Computed values

monoclinic copper aluminium ditelluride (CuAlTe2) (space group Pm, No. 6); r2SCAN + SOC; VB spin splitting 0.00 meV; spin-splitting parameter α of the valence band 0.15 eV Å; SOC-induced conduction-band spin splitting 4 meV; conduction-band spin-splitting coefficient α 0.14 eV Å
C20H15NO3 (space group P-1); r2SCAN+rVV10; electron effective mass for density of states calculations 10 m_0; NC (300 K) 8e+20 cm^-3; energy separation between the two lowest conduction bands 0.13 eV; effective mass of holes 8.8 m_0; hole density-of-states effective mass 8.3 m_0; effective DOS Nv (T = 300 K) 6e+20 cm^-3
avogadrite (potassium borofluoride) (space group Pnma, No. 62); r2SCAN meta-GGA; cell volume per atom 13.4 Å³ per atom; vs experiment: volume 11.61 Å³/atom (diffraction)
RbIrSbO6 (space group P312); r2SCAN meta-GGA; electron effective mass for density of states calculations 2.8 m_0; NC (300 K) 1.1e+20 cm^-3; E(next same-spin CB) − E(lowest CB) 0.46 eV; effective mass of holes 7.0 m_0; hole density-of-states effective mass 8.1 m_0; effective DOS Nv (T = 300 K) 5.8e+20 cm^-3
tetragonal LaPt2GeSi (space group P4/nmm, No. 129); r2SCAN meta-GGA; E_form -1.12 eV atom⁻¹
tetragonal WFeRh2 (space group P4/mmm, No. 123); r2SCAN meta-GGA; W atomic magnetic moment μ(W) -0.59 μ_B; Fe atomic magnetic moment μ(Fe) 2.76 μ_B; Rh atomic magnetic moment μ(Rh) 0.06 μ_B
Li4CoSnO6 (space group C2); r2SCAN+U; Weiss temperature θW -3.6 K
Sc3ZrSn (space group P21/m); r2SCAN meta-GGA; stiffness matrix element C44 47.6 GPa; stiffness matrix element C55 38.5 GPa; stiffness matrix element C66 46.2 GPa; stiffness matrix element C15 -8.1 GPa; stiffness matrix element C25 6.7 GPa; stiffness matrix element C35 0.5 GPa
tetragonal VIr2Zn (space group P4/mmm, No. 123); r2SCAN meta-GGA; n(V 3d) per atom summed over filled states 3.8; EF-referenced center of mass of the occupied V 3d partial DOS -2.64 eV; n(Ir 5d) per atom summed over filled states 8.1; EF-referenced center of mass of the occupied Ir 5d partial DOS -3.16 eV; n(Zn 3d) per atom summed over filled states 10; EF-referenced center of mass of the occupied Zn 3d partial DOS -7.22 eV
orthorhombic Sr2NiNpS5 (space group Cmc21, No. 36); r2SCAN shifted to the HSE06 gap; long-wavelength refractive index 2.43; high-frequency relative permittivity 5.91; 589 nm refractive index 2.69; optical birefringence (λ → ∞) 0.213; Δn(589 nm) 0.329; direct absorption onset at α = 1 μm⁻¹ 1.98 eV
triclinic C20H30MnN16O4S2 (space group P-1, No. 2); r2SCAN+rVV10; convex hull distance ΔE_hull 286 meV atom⁻¹; E_coh per atom 4.51 eV atom⁻¹; density 1.54 g cm⁻³
trigonal Sr2Pd12P7 (space group P-3, No. 147); r2SCAN meta-GGA; reflectivity for light of wavelength 450 nm 42 %; reflectivity for light of wavelength 550 nm 51 %; reflectivity for light of wavelength 633 nm 56 %; reflectivity for light of wavelength 650 nm 57 %
tetragonal CuSc5Se4 (space group I4/m, No. 87); r2SCAN meta-GGA; Bader volume averaged over Cu sites 27.7 Å^3; Bader volume averaged over Sc sites 11.6 Å^3; Bader volume averaged over Se sites 29.0 Å^3
tetragonal PbZnCl4 (space group I41/amd, No. 141); r2SCAN+rVV10; electron effective mass for density of states calculations 3.5 m_0; NC (300 K) 1.6e+20 cm^-3; energy separation between the two lowest conduction bands 0.00 eV; effective mass of holes 1.1 m_0; hole density-of-states effective mass 3.1 m_0; effective DOS Nv (T = 300 K) 1.4e+20 cm^-3
orthorhombic Rb2TcO4 (space group Pnma, No. 62); r2SCAN meta-GGA; conduction-band effective mass along b 3.3 m_0; electron effective mass along [100] 8.4 m_0; electron effective mass along c 14 m_0
SrPdPtP (space group Imm2); r2SCAN meta-GGA; shortest Pt–P bond length 2.29 Å; shortest Pd–P bond length 2.35 Å; shortest Sr–P bond length 3.16 Å
NdMg2 (space group Fd-3m); r2SCAN meta-GGA; optical absorption per unit volume of a small spherical particle in water between 400 and 700 nm 21 μm²/μm³; optical absorption per unit volume of a small spherical particle in water between 700 and 1350 nm 5.2 μm²/μm³
orthorhombic Nb2Ni3Rh3 (space group Pmmm, No. 47); r2SCAN meta-GGA; L* 84; CIE 1976 a* coordinate 1; b* (CIELAB color) 0.00; C*ab 1
cubic Rb2NbCl6 (space group Fm-3m, No. 225); r2SCAN+rVV10; principal EFG component Vzz at the Rb site -0.64 ×10²¹ V/m²; (Vxx − Vyy)/Vzz at the Rb site 0.00; Rb NQCC (absolute value) 2.07 MHz; highest zero-field quadrupole resonance frequency of the Rb nuclei 1.03 MHz; principal EFG component Vzz at the Nb site -14.3 ×10²¹ V/m²; (Vxx − Vyy)/Vzz at the Nb site 0.00
monoclinic AgAuSe (space group P21, No. 4); r2SCAN+rVV10; E_form -0.05 eV atom⁻¹
orthorhombic BaLa2VO5 (space group Immm, No. 71); r2SCAN+U; n(V 3d) per atom summed over filled states 3.4; occupied V 3d band centre relative to the VBM -1.50 eV; n(O 2p) per atom summed over filled states 4.9; occupied O 2p band centre relative to the VBM -4.38 eV
monoclinic Cs2PuI4Br2 (space group C2/m, No. 12); r2SCAN+U; n(Cs 5p) per atom summed over filled states 6.0; occupied Cs 5p band centre relative to the VBM -7.30 eV; n(Pu 6d) per atom summed over filled states 2.4; n(Pu 5f) per atom summed over filled states 5.0; occupied Pu 5f band centre relative to the VBM -1.94 eV; n(I 5p) per atom summed over filled states 5.3
SrPtZn2 (space group R-3m); r2SCAN meta-GGA; E_form -0.61 eV atom⁻¹
monoclinic MnNbVO6 (space group Cm, No. 8); r2SCAN+U; a-axis hole effective mass 1.4 m_0; effective mass of holes in the b direction 10 m_0